With DFT-PBE, we obtain for a sheet of NbSSe (+4.5% uniaxial strain in its plane, at right angles to a shortest lattice vector, other dimensions held) an electronic DOS in a window of about ±0.2 eV centered on the Fermi energy of 0.945 states/eV per atom, an elastic strain energy of 20.06 meV per atom and a uniaxial stress (tension positive) of 3.953 N/m.
Calculations on RuCo₆Ni (#6) (uniaxial strain ε = -2.25% along [001]) with DFT-PBEsol yield an electronic DOS in a window of about ±0.2 eV centered on the Fermi energy of 1.378 states/eV per atom, a spin polarisation in the vicinity of the Fermi level of -33.20 %, a largest local spin magnetic moment μ_spin of 1.642 μB and a uniaxial stress (+ tensile, − compressive) of -9.001 GPa.
Calculations on a sheet of NbSe2 with DFT-r2SCAN yield an electronic DOS in a window of about ±0.2 eV centered on the Fermi energy of 0.671 states/eV per atom.
With DFT-PBE, we obtain for RuCoB₂ (#119) an electronic DOS in a window of about ±0.2 eV centered on the Fermi energy of 0.514 states/eV per atom.
With DFT-PBE, we obtain for TiMo₃N₄ (#187) (biaxially strained by -0.75% in the (0001) plane) an electronic DOS in a window of about ±0.2 eV centered on the Fermi energy of 0.441 states/eV per atom, an elastic strain energy of 2.316 meV per atom and an average in-plane stress (tensile positive) of -4.909 GPa.
Calculations on Sc2CuS3Se (P-6m2) (+1.5% uniaxial strain along [11-20]) with PBE+D3(BJ) yield an electronic DOS in a window of about ±0.2 eV centered on the Fermi energy of 0.329 states/eV per atom, a spin polarisation in the vicinity of the Fermi level of -45.29 %, a largest local spin magnetic moment μ_spin of 0.151 μB, an elastic strain energy of 1.140 meV per atom and a uniaxial stress (+ tensile, − compressive) of 1.234 GPa.
Calculations on Fe3Au (Pm-3m) with AM05 yield an electronic DOS in a window of about ±0.2 eV centered on the Fermi energy of 0.971 states/eV per atom, an average Fermi velocity of 3.600 10⁵ m/s, a spin polarisation in the vicinity of the Fermi level of -67.51 %, a largest local spin magnetic moment μ_spin of 2.585 μB, a Hill shear modulus of 71.71 GPa and a Hill-averaged Young's modulus of 190.6 GPa.
Calculations on Sc2V2PtCu (P4/mmm) (at 12 GPa) with DFT (LDA) yield an electronic DOS in a window of about ±0.2 eV centered on the Fermi energy of 0.882 states/eV per atom.
When ZrRu (Pm-3m) is measured, the melting point is 2403 K. With DFT-PBEsol, we obtain for B2 ZrRu an electronic DOS in a window of about ±0.2 eV centered on the Fermi energy of 0.298 states/eV per atom and a T_m of 2304 K.
With PBE+D3(BJ), we obtain for ordered NbS₁.₅Se₀.₅ (#156) (at 1.5 gigapascals) an electronic DOS in a window of about ±0.2 eV centered on the Fermi energy of 0.872 states/eV per atom.
Calculations on NbSi₃C₄ (#156) with vdW-DF2 yield an electronic DOS in a window of about ±0.2 eV centered on the Fermi energy of 0.318 states/eV per atom.
With WC, we obtain for anti-NiAs-type niobium mononitride (initial symmetry P63/mmc) an electronic DOS in a window of about ±0.2 eV centered on the Fermi energy of 0.209 states/eV per atom and an average Fermi velocity of 4.530 10⁵ m/s.
With RPBE, we obtain for hexagonal close-packed molybdenum an electronic DOS in a window of about ±0.2 eV centered on the Fermi energy of 1.344 states/eV per atom and an average Fermi velocity of 4.987 10⁵ m/s.
With LAK, we obtain for WMo₂GeSi₅ (#8) (uniaxial ε_[010] = -3.6%, ε_⊥ = 0) an electronic DOS in a window of about ±0.2 eV centered on the Fermi energy of 0.067 states/eV per atom.
With RPBE, we obtain for PtCo3SiS2 (R-3m) (at 5 GPa) an electronic DOS in a window of about ±0.2 eV centered on the Fermi energy of 0.807 states/eV per atom, a spin polarisation in the vicinity of the Fermi level of 13.91 % and a largest local spin magnetic moment μ_spin of 0.592 μB.
With DFT-PBEsol, we obtain for SrWO₂Se (#123) an electronic DOS in a window of about ±0.2 eV centered on the Fermi energy of 0.546 states/eV per atom.
With DFT (LDA), we obtain for CSi₇ (#115) an electronic DOS in a window of about ±0.2 eV centered on the Fermi energy of 0.046 states/eV per atom.
Calculations on Mo₆SnAs (#200) with AM05 yield an electronic DOS in a window of about ±0.2 eV centered on the Fermi energy of 0.590 states/eV per atom.
Calculations on PNiSe3 (C2/m) (at 4.5 GPa) with rVV10 yield an electronic DOS in a window of about ±0.2 eV centered on the Fermi energy of 0.688 states/eV per atom.
Calculations on Ba₂BiNbO₆ (#123) with DFT (LDA) yield an electronic DOS in a window of about ±0.2 eV centered on the Fermi energy of 0.124 states/eV per atom.
With DFT-PBEsol, we obtain for Mo₂Co (#225) (at 16 gigapascals) an electronic DOS in a window of about ±0.2 eV centered on the Fermi energy of 1.162 states/eV per atom.
Calculations on LaAuCdCu (#216) with vdW-DF-cx yield an electronic DOS in a window of about ±0.2 eV centered on the Fermi energy of 0.875 states/eV per atom and an average Fermi velocity of 4.562 10⁵ m/s.
With DFT (LDA), we obtain for ZrReS₂Te₂ (#187) (at 1.5 gigapascals) an electronic DOS in a window of about ±0.2 eV centered on the Fermi energy of 0.945 states/eV per atom.
Calculations on CuZn₂O₃ (#156) with DFT-r2SCAN yield an electronic DOS in a window of about ±0.2 eV centered on the Fermi energy of 0.514 states/eV per atom.